DFT results

| crystal | symmetry | system | theory | remark | result | experimental value |
|---|---|---|---|---|---|---|
| KCrS2 | R-3m | (11-20) surface, 7.2 Å film | GGA-PBEsol | - | average nearest-neighbour interatomic distance 2.497 Å; slab thickness d between the centres of the outermost atoms 6.360 Å; shortest interatomic distance 2.245 Å | - |
| ScNi2 | Fd-3m | Cu substituting for Ni, 1 in 16 | LDA | - | D(E) averaged from about 0.4 eV below to about 0.4 eV above E_F 0.781 states/eV per atom | - |
| TiAlGa2O6 | R3 | - | RPBE | doubtful: it includes the strain energy of another functional's geometry | mixing energy relative to TiAl3O6 and TiGa3O6 in the R3 structure 7.018 meV per atom | - |
| Cu2Sb | P4/nmm | (001) surface, 18.5 Å film | GGA-PBEsol | - | D(E) averaged from about 0.2 eV below to about 0.2 eV above E_F 0.338 states/eV per atom | - |
| Si5Ge3 | P1 | neutral Si vacancy (site 2 of 5), 32-atom cell, Ge-rich | SevenNet-0 (machine-learned potential) | - | formation energy 1.3 eV | - |
| ScGaIn2O6 | R3 | - | SevenNet-l3i5 (machine-learned potential) | - | elastic stiffness coefficient c44 61.95 GPa; ω_max(Γ) of the simulation cell 597.5 cm-1; ν_VRH 0.325; polycrystalline longitudinal sound velocity 6.465 km/s; S-wave velocity of the polycrystalline material 3.293 km/s; Debye temperature derived from elastic moduli 478.4 K | - |
| PtNi4 | C2/m | - | RPBE | - | D(E) averaged from about 0.2 eV below to about 0.2 eV above E_F 1.524 states/eV per atom; spin polarisation near the Fermi level -76.97 %; maximum local spin moment 0.679 Bohr magnetons | - |
| Ta2F | Fmmm | - | WC | - | D(E) averaged from about 0.4 eV below to about 0.4 eV above E_F 0.650 states/eV per atom | - |
| AlAs | - | (110) film, about 10 Å thick | HSE06+D3(BJ) | - | computed minimum direct band gap 1.953 eV | - |
| TiNb2Al9 | C2/m | (100) surface, 13.6 Å film | r2SCAN+rVV10 | - | D(E) averaged from about 0.2 eV below to about 0.2 eV above E_F 0.463 states/eV per atom | - |
| IrCo2 | P-3m1 | - | GGA-PBE | - | elastic stiffness coefficient c12 165.2 GPa; elastic stiffness coefficient c13 114.9 GPa; elastic stiffness coefficient c33 411.4 GPa; elastic stiffness coefficient c44 104.6 GPa; maximum local spin moment 1.726 Bohr magnetons; ν_VRH 0.270 | - |
| Mg2SiGeO6 | Cm | - | rigid-ion Morse (force field) | - | ω_max(Γ) of the simulation cell 944.9 cm-1; mixing energy relative to MgGeO3 and MgSiO3 in the C2/m structure 17.21 meV per atom | - |
| delafossite CuInO2 | - | (11-20) slab, 5.0 Å film | vdW-DF-cx | doubtful: it includes the strain energy of another functional's geometry | surface energy per unit area 1.2 J/m² | - |
| delta′-NbN | P63/mmc | (10-10) surface, 10.2 Å film | rev-vdW-DF2 | - | D(E) averaged from about 0.2 eV below to about 0.2 eV above E_F 0.504 states/eV per atom | - |
| ilmenite CoTiO3 | - | - | PBEsol+U | - | net magnetic moment μ 0.6 μ_B/atom | - |
| A15 W | - | - | PET-OMAD-S (machine-learned potential) | - | atomic volume 16 Å³/atom | volume 16.42 Å³/atom (diffraction) |